Computed values

r²SCAN predicts that inverse spinel SnMg2O4 in Imma has a static dielectric constant of 8.1. When SnMg2O4 (alloy, Fd-3m) is measured, the static permittivity is 7.6 (microwave cavity).